| Formula | Space group | Case | Method | Remark | Result | experimental value |
|---|---|---|---|---|---|---|
| monoclinic SnIrTe$_4$ | C2/m | uniaxial [001] strain of +4.5% | DFT-LDA | - | density of states within about 0.2 eV of the Fermi level 0.452 states/eV per atom; energy relative to the unstrained cell 14.04 meV/atom; uniaxial stress, positive in tension 3.528 GPa | - |
| MoWS6 | P4cc | - | TM | - | mean electron effective mass 0.41 electron masses | - |
| tetragonal Ni$_2$Pt$_2$Co | I4mm | - | GGA-PBEsol | - | bulk modulus 249 GPa | - |
| rhombohedral Pt$_2$Nb$_3$Mo$_3$ | R32 | - | LAK | doubtful: the average over energy may be far from the value at the Fermi level itself, and can even change the other way | density of states within about 0.2 eV of the Fermi level 0.995 states/eV per atom | - |
| trigonal InLuY$_2$Mg$_2$ | P$\bar{3}$m1 | -0.75% (0001) biaxial strain | GGA-PBEsol | - | volume 25.1 Å³ per atom | - |
| rhombohedral Ta$_3$ZrO$_6$ | R$\bar{3}$ | - | SevenNet-0 (machine-learned potential) | - | volume 14.3 Å³ per atom | - |
| zinc-blende GaN | F-43m | - | r²SCAN | - | mean lattice thermal conductivity at 300 K 222.4 W/(m K); mean lattice thermal conductivity at 300 K with a single isotope of each element 320.7 W/(m K) | GaN (hexagonal, P63mc): thermal conductivity = 210 W/(m K) |
| tetragonal Ga$_3$La$_2$Ca | P4/mmm | uniaxially strained by +2.4% along [001], zero transverse strain | GGA-PBEsol | - | lowest optical phonon at the zone centre (negative if imaginary) 56.02 cm⁻¹ | - |
| monoclinic GaInPSb | P2$_1$/m | - | r²SCAN | - | volume 23.3 Å³ per atom | - |
| tetragonal AlKSiO$_4$ | I$\bar{4}$ | - | SevenNet-0+D3(BJ) (machine-learned potential) | without LO-TO splitting | highest zone-center phonon frequency 993 cm⁻¹ | - |
| InAl3P2As2 | Cm | - | DSH | - | theoretical band gap 2.36 eV | - |
| cubic AlPt$_4$Ba | F$\bar{4}$3m | - | optB86b-vdW | - | theoretical band gap 0.00 eV | - |
| rhombohedral Cr$_2$NbC$_2$ | R$\bar{3}$m | uniaxial [1$\bar{1}$00] strain of -0.75% | r²SCAN | - | lowest optical phonon at the zone centre (negative if imaginary) 133.5 cm⁻¹ | - |
| scheelite-type MoCaO$_4$ | - | +2% (110) biaxial strain | r²SCAN | without LO-TO splitting | highest zone-center phonon frequency 891 cm⁻¹ | unstrained MoCaO4 (I41/a): highest zone-centre phonon = 877 cm⁻¹ (Raman spectroscopy) |
| InAl3N2As2 | P3m1 | -1% biaxial strain in the (11-20) plane | vdW-DF2 | - | volume 18.9 Å³ per atom | - |
| trigonal ZrSi$_2$O$_6$ | P$\bar{3}$1m | - | r²SCAN | - | density 4.755 g/cm³; mean distance to the nearest neighbour 1.817 Å; lattice constant a 4.646 Å; lattice constant c 4.547 Å; mean distance from the Si site to its 6 nearest neighbours 1.778 Å | - |
| Ca2VAsO7 | Cm | -0.5% uniaxial strain along [100] | HSE | - | theoretical smallest direct gap 5.380 eV | - |
| triclinic BeMgCsCl$_5$ | P1 | - | HSE | - | bulk modulus 7 GPa | - |
| monoclinic AlIn$_3$S$_6$ | Cm | +1.2% shear deformation between [100] and [010] | rSCAN | doubtful: the cells may differ in a second way, such as a distortion that only some of them made, so their differences needn't come from the stated change | theoretical band gap 0.98 eV | - |
| rhombohedral ZnCdMg$_2$O$_4$ | R$\bar{3}$m | at 10 GPa | HSE06+BSE | - | refractive index at 589 nm with excitons 1.995 | - |
| cubic IrNbHfTi | F$\bar{4}$3m | - | r²SCAN | - | theoretical band gap 0.00 eV | - |
| monoclinic CrVNb$_4$C$_2$N$_4$ | Cm | +3% (100) biaxial strain, out-of-plane dimension fixed | PET-OMAD-S (machine-learned potential) | - | energy relative to the unstrained cell 41.14 meV/atom; mean in-plane stress, positive in tension 20.37 GPa | - |
| tetragonal TlZnCsF$_4$ | I4mm | - | DFT-LDA | - | volume 16.8 Å³ per atom | - |
| cubic FeSc$_3$O | Pm$\bar{3}$m | -1.5% (111) biaxial strain, out-of-plane dimension fixed | r²SCAN | - | lowest optical phonon at the zone centre (negative if imaginary) 129.8 cm⁻¹ | - |